Computed values

| compound | space group | system | functional | remark | result | experimental value |
|---|---|---|---|---|---|---|
| Si₃N₄ | - | (0001) slab, approximately 7 Å thick | SCAN | - | calculated lowest direct band-gap energy E_dir 2.321 eV | - |
| (100)-oriented VCoB₂ surface | I4̄m2 | 4.4 Å thick film | PBEsol | - | surface energy 4.1 J m⁻² | - |
| Al | C2/m | - | MACE-MPA-0 (machine-learned potential) | - | cell volume per atom 16 Å3/atom | Al (Fm-3m): volume 16.41 Å³/atom (diffraction) |
| (110)-oriented AgPAsI surface | Pmm2 | 11.0 Å thick film | r2SCAN | doubtful: the cells may differ in a second way, such as a distortion that only some of them made, so their differences needn't come from the stated change | IP 4.9 eV | - |